antifluorite dimagnesium stannide [No. 225], at a pressure of 1.5 GPa | r2SCAN | mean atomic volume: 24.9 Å³ per atom; vs measured: Mg2Sn (Fm-3m) at ambient pressure: volume = 25.73 Å³/atom (diffraction)